First-principles data

SnAl4 (I4/mmm)
functional: vdW-DF-cx
remark: doubtful
DOS within ~0.2 eV of EF: 0.392 states/eV per atom

NiWO4 (P2/c), -2% biaxial strain in the (100) plane
functional: PBEsol
cell parameter a: 4.637 Å
b lattice parameter: 5.513 Å
lattice constant c: 4.809 Å
crystal density: 8.282 g/cc
average nearest-neighbor distance: 1.879 Å
minimum first-shell distance around O: 1.820 Å
measured: NiWO4 (P2/c): a = 4.599, b = 5.661, c = 4.907 Å (powder, on the paper's own axes)